Calculated properties

- HgCd2SeTe2 (space group Imm2): DFT-PBEsol volume 32.4 Å³/atom
- Ge₂Si₄W₃ (space group Cm, No. 8), (001) plane strained biaxially by +1.5%: PET-OMat-S (machine-learned potential) volume 14.5 Å³/atom
- 39R-CSi (space group R3m, No. 160): DFT-PBEsol volume 10.3 Å³/atom; vs experimental value: CSi (P3m1): volume = 10.34 Å³/atom (diffraction)
- rhodium nickel aluminum phosphide Rh₃Ni₂Al₂P (space group Pbam, No. 55): DFT-PBE volume 12.9 Å³/atom
- cadmium mercury sulfide CdHgS₂ (space group P-4m2, No. 115): DFT-r2SCAN volume 25.8 Å³/atom
- VSn3S4Se4 (space group P-3m1), -2% uniaxial strain along [1-100]: PBE+D3(BJ) volume 22.3 Å³/atom
- GeN₂Zn (space group P2₁/c, No. 14): DFT-PBEsol volume 12.0 Å³/atom; vs experimental value: GeN2Zn (Pna21): volume = 11.40 Å³/atom (diffraction)
- KCu2TaSe4 (space group Ama2), +2% biaxial strain in the (010) plane: DFT-PBEsol volume 25.4 Å³/atom; vs experimental value: unstrained KCu2TaSe4 (Ama2): volume = 25.52 Å³/atom (diffraction)
- Cs2OsBr6 (space group Fm-3m): DFT-PBEsol volume 32.7 Å³/atom
- 2H-Ge, (10-10) plane strained biaxially by +1.2%: GFN1-xTB (tight binding) volume 24.7 Å³/atom; vs experimental value: unstrained Ge (Fd-3m): volume = 22.63 Å³/atom (298 K, diffraction)
- Ag-In compound AgIn (space group P4/mmm, No. 123): DFT (LDA) volume 19.2 Å³/atom
- Hg₆S₂SeTe₃ (space group Cm, No. 8): Stillinger-Weber (force field) volume 29.6 Å³/atom